According to r2SCAN+rVV10+SOC, Al4TeSeS2 in R3m (at 1 GPa) has a volume of 24.1 Å^3/atom.
At the r²SCAN level, β-AlGaO3 shows a volume of 10.1 Å^3/atom.
At the HSE06 level, Zr2Cu3In2 in R-3m shows a volume of 18.6 Å^3/atom.
At the SevenNet-0 (machine-learned potential) level, Ti2RhAl8 in P4/mmm shows a volume of 16.1 Å^3/atom.
At the WC level, rock-salt strontium monoselenide shows a volume of 30.0 Å^3/atom. Experimentally, it has a volume of 30.23 Å³/atom (diffraction).
According to r2SCAN+rVV10, titanium orthosilicate in P2/c has a volume of 8.8 Å^3/atom.
According to optB86b-vdW, In2SSe2 in R-3m has a volume of 24.5 Å^3/atom.
At the r²SCAN level, Tl5P3S3 in Pmm2 shows a volume of 28.7 Å^3/atom.
According to r²SCAN, Al4GeSb2Te in I-42m has a volume of 28.1 Å^3/atom.
According to r²SCAN, Ge3TaC in Pm-3m has a volume of 15.2 Å^3/atom.
According to TM, LaNiRuSi2 in I-4m2 has a volume of 16.6 Å^3/atom.
According to r2SCAN-L, Ca2PdNiZn in Imm2 (at 10 GPa) has a volume of 18.0 Å^3/atom.